Calculated properties

[HSE] BaZrN₂ [#122]: calculated energy band gap = 3.1 eV [observed: BaZrN2 (P4/nmm): band gap = 1.97 eV (polycrystal, optical absorption edge)]
[r²SCAN+rVV10] Tl₃MnSn₂Se₆ [#12]: calculated energy band gap = 0.0 eV
[HSE] GaCrNbO6 [P42nm]: calculated energy band gap = 1.8 eV
[HSE] Sn₂Ge₂O₇ [#2]: calculated energy band gap = 3.1 eV
[HSE] C₃₂H₃₀N₄O₄ [#2]: calculated energy band gap = 4.7 eV
[HSE] K₂Np₃SnS₈ [#160]: calculated energy band gap = 2.0 eV
[r²SCAN+U] FeCmTeO₆ [#163]: calculated energy band gap = 2.4 eV
[HSE] Cs₃RbMg₂Br₈ [#164]: calculated energy band gap = 5.4 eV
[HSE] UOIBr2 [C2/m]: calculated energy band gap = 1.6 eV
[r²SCAN] AuGaS2 [Cc]: calculated energy band gap = 1.7 eV
[HSE] Mg2AlTi3S8 [R-3m]: calculated energy band gap = 1.4 eV
[r²SCAN] PuIr6Si4 [P-6m2]: calculated energy band gap = 0.0 eV
[HSE] CaMgAu₄ [#12]: calculated energy band gap = 0.0 eV
[HSE] NaLaFeWO₆ [#4]: calculated energy band gap = 2.4 eV
[HSE] BiZnInS₄ [#74]: calculated energy band gap = 1.2 eV
[r²SCAN+rVV10] La2Pd2Bi [P4/mbm]: calculated energy band gap = 0.0 eV
[HSE] LiCeClF₄ [#12]: calculated energy band gap = 2.5 eV
[HSE] LiAcNI [R3m]: calculated energy band gap = 2.5 eV
[HSE] KPb [#142]: calculated energy band gap = 0.8 eV
[HSE] spinel CdCr₂S₄: calculated energy band gap = 2.0 eV [observed: optical gap = 1.57 eV (spinel, optical measurements)]
[HSE] Sr₂ZnBi₂ [#57]: calculated energy band gap = 0.6 eV
[r²SCAN+U] KBa₂Cr₂F₁₁ [#139]: calculated energy band gap = 4.1 eV
[HSE] C15H14FNO4 [Pc]: calculated energy band gap = 5.1 eV
[r²SCAN] Ag2Ga6Al [R3]: calculated energy band gap = 0.0 eV